Computed values

Q: What does PBEsol give for monoclinic CsH2PO4 in P21/m (+3.38% [001]/[010] shear strain)?
A: The calculated band gap is 5.31 eV.

Q: What does PBEsol give for TiGeO4 in Pnc2 (using the SnGeO4 cell parameters) (remark: doubtful)?
A: The hole mass (harmonic mean over directions) is 1.894 m_e.

Task: estimate the PBEsol result for Ba2LiAlO4 in P4/mmm.
Answer: calculated band gap 1.83 eV

Task: estimate the PBE result for C40 CrSi2 (biaxial ε_∥ = -1.5%, (0001) plane).
Answer: volume 11.7 Å³/atom
Measurements on unstrained CrSi2 (P6422) find a volume of 12.02 Å³/atom (diffraction).